Calculated properties

According to HISS+SOC, monoclinic hafnium(IV) oxide (+4.5% shear, axes [100] and [010]) has a calculated smallest direct gap of 6.592 eV. Experimentally, unstrained HfO2 (monoclinic, P21/c) has a smallest direct gap of 5.61 eV (powder, 300 K, diffuse reflectance).